{"formula": "K2LiVBr6", "sg": "#12", "xc": "r2SCAN+U+rVV10 shifted to the HSE06 gap", "static refractive index n(0)": 1.84, "high-frequency dielectric constant": 3.40, "optical constant n at 589 nm": 1.91, "long-wavelength Δn": 0.043, "Δn at 589 nm": 0.062, "V_d": 13}
{"formula": "Ag3BiS3", "sg": "#161", "xc": "r2SCAN shifted to the HSE06 gap+SOC", "static refractive index n(0)": 2.91, "high-frequency dielectric constant": 8.49, "optical constant n at 589 nm": 3.50, "long-wavelength Δn": 0.123, "Δn at 589 nm": 0.284, "direct absorption edge (α = 1 μm⁻¹) [eV]": 1.99}
{"formula": "ordered Rb0.5K1.5MgGe", "sg": "#6", "xc": "r2SCAN shifted to the HSE06 gap", "static refractive index n(0)": 3.32, "high-frequency dielectric constant": 11.0, "optical constant n at 589 nm": 3.64, "long-wavelength Δn": 0.557, "Δn at 589 nm": 1.490, "direct absorption edge (α = 1 μm⁻¹) [eV]": 0.73}
{"formula": "Ce2Th3O9", "sg": "I-4m2", "xc": "r2SCAN+U shifted to the HSE06 gap", "static refractive index n(0)": 2.07, "high-frequency dielectric constant": 4.28, "optical constant n at 589 nm": 2.32, "long-wavelength Δn": 0.074, "Δn at 589 nm": 0.411, "direct absorption edge (α = 1 μm⁻¹) [eV]": 1.98}
{"formula": "RbNa3Ag2Bi2", "sg": "Pm", "xc": "r2SCAN+rVV10 shifted to the HSE06 gap", "static refractive index n(0)": 3.41, "high-frequency dielectric constant": 11.6, "optical constant n at 589 nm": 3.87, "long-wavelength Δn": 0.814, "Δn at 589 nm": 1.341, "direct absorption edge (α = 1 μm⁻¹) [eV]": 1.03}
{"formula": "TlAuBr2Cl2", "sg": "#15", "xc": "r2SCAN+rVV10 shifted to the HSE06 gap", "static refractive index n(0)": 2.34, "high-frequency dielectric constant": 5.48, "optical constant n at 589 nm": 2.75, "long-wavelength Δn": 0.170, "Δn at 589 nm": 0.415, "direct absorption edge (α = 1 μm⁻¹) [eV]": 2.38}
{"formula": "Sr2GaOsO6", "sg": "#225", "xc": "r2SCAN shifted to the HSE06 gap", "static refractive index n(0)": 2.23, "high-frequency dielectric constant": 4.97, "optical constant n at 589 nm": 2.39, "direct absorption edge (α = 1 μm⁻¹) [eV]": 2.82, "calculated onset energy in excess of the band gap E_g [eV]": 0.83, "direct absorption edge (α = 10 μm⁻¹) [eV]": 2.91}
{"formula": "Li4FePo3O12", "sg": "#3", "xc": "r2SCAN shifted to the HSE06 gap", "static refractive index n(0)": 2.52, "high-frequency dielectric constant": 6.36, "optical constant n at 589 nm": 2.72, "long-wavelength Δn": 0.302, "Δn at 589 nm": 0.584, "direct absorption edge (α = 1 μm⁻¹) [eV]": 1.15}
{"formula": "C18H20Cl6N2O2Pt", "sg": "P-1", "xc": "r2SCAN+rVV10 shifted to the HSE06 gap", "static refractive index n(0)": 1.90, "high-frequency dielectric constant": 3.62, "optical constant n at 589 nm": 1.98, "long-wavelength Δn": 0.347, "Δn at 589 nm": 0.404, "V_d": 15}
{"formula": "PbBiO(AsO4)", "sg": "C2/m", "xc": "r2SCAN shifted to the HSE06 gap", "static refractive index n(0)": 2.13, "high-frequency dielectric constant": 4.52, "optical constant n at 589 nm": 2.19, "long-wavelength Δn": 0.077, "Δn at 589 nm": 0.087, "V_d": 25}
{"formula": "YSb3O9", "sg": "#11", "xc": "r2SCAN shifted to the HSE06 gap", "static refractive index n(0)": 1.95, "high-frequency dielectric constant": 3.81, "optical constant n at 589 nm": 1.99, "long-wavelength Δn": 0.047, "Δn at 589 nm": 0.047, "V_d": 32}
{"formula": "Ca2UN3", "sg": "#71", "xc": "r2SCAN shifted to the HSE06 gap", "static refractive index n(0)": 2.48, "high-frequency dielectric constant": 6.16, "optical constant n at 589 nm": 2.63, "long-wavelength Δn": 0.196, "Δn at 589 nm": 0.209, "direct absorption edge (α = 1 μm⁻¹) [eV]": 2.56}
{"formula": "Tl2PbHfS4", "sg": "C2/c", "xc": "r2SCAN+rVV10 shifted to the HSE06 gap", "static refractive index n(0)": 2.99, "high-frequency dielectric constant": 8.97, "optical constant n at 589 nm": 3.40, "long-wavelength Δn": 0.069, "Δn at 589 nm": 0.101, "direct absorption edge (α = 1 μm⁻¹) [eV]": 2.41}
{"formula": "Na2AsBr5", "sg": "#5", "xc": "r2SCAN+rVV10 shifted to the HSE06 gap", "static refractive index n(0)": 2.07, "high-frequency dielectric constant": 4.30, "optical constant n at 589 nm": 2.24, "long-wavelength Δn": 0.152, "Δn at 589 nm": 0.102, "direct absorption edge (α = 1 μm⁻¹) [eV]": 2.51}
{"formula": "NaTl2UCl6", "sg": "C2/m", "xc": "r2SCAN+U shifted to the HSE06 gap", "static refractive index n(0)": 1.85, "high-frequency dielectric constant": 3.42, "optical constant n at 589 nm": 1.91, "long-wavelength Δn": 0.025, "Δn at 589 nm": 0.031, "direct absorption edge (α = 1 μm⁻¹) [eV]": 2.65}
{"formula": "LiSO3F", "sg": "C2/m", "xc": "r2SCAN+rVV10 shifted to the HSE06 gap", "static refractive index n(0)": 1.50, "high-frequency dielectric constant": 2.25, "optical constant n at 589 nm": 1.51, "long-wavelength Δn": 0.063, "Δn at 589 nm": 0.065, "V_d": 91}
{"formula": "B2 RbBr", "xc": "r2SCAN+rVV10 shifted to the HSE06 gap", "static refractive index n(0)": 1.70, "high-frequency dielectric constant": 2.91, "optical constant n at 589 nm": 1.73, "V_d": 39, "direct absorption edge (α = 1 μm⁻¹) [eV]": 5.58, "calculated onset energy in excess of the band gap E_g [eV]": 0.18, "experiment": "RbBr (Fm-3m): refractive index = 1.553 (powder, at 589 nm, grain immersion in white light); RbBr (NaCl structure, Fm-3m): electronic permittivity = 2.33 (square of refractive index)"}
{"formula": "Ba2InAsO", "sg": "#11", "xc": "r2SCAN+rVV10 shifted to the HSE06 gap", "static refractive index n(0)": 2.96, "high-frequency dielectric constant": 8.74, "optical constant n at 589 nm": 3.22, "long-wavelength Δn": 0.428, "Δn at 589 nm": 0.851, "direct absorption edge (α = 1 μm⁻¹) [eV]": 1.22}
{"formula": "Ba3Cu2Fe2O5Se2", "sg": "I4/mmm", "xc": "r2SCAN shifted to the HSE06 gap", "static refractive index n(0)": 2.47, "high-frequency dielectric constant": 6.10, "optical constant n at 589 nm": 2.65, "long-wavelength Δn": 0.031, "Δn at 589 nm": 0.083, "direct absorption edge (α = 1 μm⁻¹) [eV]": 1.69}
{"formula": "SrGdCuTeS2", "sg": "#63", "xc": "r2SCAN+rVV10 shifted to the HSE06 gap", "static refractive index n(0)": 2.54, "high-frequency dielectric constant": 6.47, "optical constant n at 589 nm": 2.79, "long-wavelength Δn": 0.114, "Δn at 589 nm": 0.188, "direct absorption edge (α = 1 μm⁻¹) [eV]": 2.45}
{"formula": "ScGaAl2S6", "sg": "#15", "xc": "r2SCAN shifted to the HSE06 gap", "static refractive index n(0)": 2.45, "high-frequency dielectric constant": 5.98, "optical constant n at 589 nm": 2.61, "long-wavelength Δn": 0.072, "Δn at 589 nm": 0.087, "direct absorption edge (α = 1 μm⁻¹) [eV]": 2.67}
{"formula": "CsTbCdSe3", "sg": "#63", "xc": "r2SCAN+rVV10 shifted to the HSE06 gap", "static refractive index n(0)": 2.32, "high-frequency dielectric constant": 5.37, "optical constant n at 589 nm": 2.46, "long-wavelength Δn": 0.124, "Δn at 589 nm": 0.160, "V_d": 12}
{"formula": "Cs2BiBr5", "sg": "#62", "xc": "r2SCAN shifted to the HSE06 gap+SOC", "static refractive index n(0)": 2.04, "high-frequency dielectric constant": 4.17, "optical constant n at 589 nm": 2.20, "long-wavelength Δn": 0.052, "Δn at 589 nm": 0.087, "V_d": 6.7}
{"formula": "Ca(VO)2(PO4)2·4H2O", "sg": "#1", "xc": "r2SCAN+U shifted to the HSE06 gap", "static refractive index n(0)": 1.71, "high-frequency dielectric constant": 2.91, "optical constant n at 589 nm": 1.73, "long-wavelength Δn": 0.137, "Δn at 589 nm": 0.144, "V_d": 48}
{"formula": "C15H17N5O", "sg": "P-1", "xc": "r2SCAN+rVV10 shifted to the HSE06 gap", "static refractive index n(0)": 1.87, "high-frequency dielectric constant": 3.51, "optical constant n at 589 nm": 2.01, "long-wavelength Δn": 0.613, "Δn at 589 nm": 0.897, "direct absorption edge (α = 1 μm⁻¹) [eV]": 3.00}
{"formula": "Cs2EuP2O7", "sg": "C2/c", "xc": "r2SCAN shifted to the HSE06 gap", "static refractive index n(0)": 1.64, "high-frequency dielectric constant": 2.67, "optical constant n at 589 nm": 1.66, "long-wavelength Δn": 0.025, "Δn at 589 nm": 0.025, "V_d": 40}
{"formula": "Cs2LiLaAt6", "sg": "#225", "xc": "r2SCAN+rVV10 shifted to the HSE06 gap", "static refractive index n(0)": 2.06, "high-frequency dielectric constant": 4.23, "optical constant n at 589 nm": 2.16, "V_d": 13, "direct absorption edge (α = 1 μm⁻¹) [eV]": 3.65, "calculated onset energy in excess of the band gap E_g [eV]": 0.07}
{"formula": "wurtzite MgSe", "xc": "r2SCAN+rVV10 shifted to the HSE06 gap", "static refractive index n(0)": 2.09, "high-frequency dielectric constant": 4.35, "optical constant n at 589 nm": 2.17, "long-wavelength Δn": 0.016, "Δn at 589 nm": 0.020, "V_d": 19, "experiment": "MgSe (phase not stated): refractive index = 2.42 (at 589 nm); MgSe (rock salt, Fm-3m): electronic permittivity = 5.9"}
{"formula": "EuSi(PO4)2", "sg": "#12", "xc": "r2SCAN shifted to the HSE06 gap", "static refractive index n(0)": 1.64, "high-frequency dielectric constant": 2.70, "optical constant n at 589 nm": 1.66, "long-wavelength Δn": 0.028, "Δn at 589 nm": 0.028, "V_d": 63}
{"formula": "Rb3AsSe16", "sg": "#203", "xc": "r2SCAN+rVV10 shifted to the HSE06 gap", "static refractive index n(0)": 2.88, "high-frequency dielectric constant": 8.28, "optical constant n at 589 nm": 3.90, "direct absorption edge (α = 1 μm⁻¹) [eV]": 1.96, "calculated onset energy in excess of the band gap E_g [eV]": 0.18, "direct absorption edge (α = 10 μm⁻¹) [eV]": 2.14}
{"formula": "K2U3TaO12", "sg": "#12", "xc": "r2SCAN+U shifted to the HSE06 gap", "static refractive index n(0)": 1.93, "high-frequency dielectric constant": 3.74, "optical constant n at 589 nm": 1.99, "long-wavelength Δn": 0.017, "Δn at 589 nm": 0.016, "V_d": 21}
{"formula": "BaYGe4N7", "sg": "#186", "xc": "r2SCAN shifted to the HSE06 gap", "static refractive index n(0)": 2.26, "high-frequency dielectric constant": 5.10, "optical constant n at 589 nm": 2.33, "long-wavelength Δn": 0.017, "Δn at 589 nm": 0.022, "V_d": 23}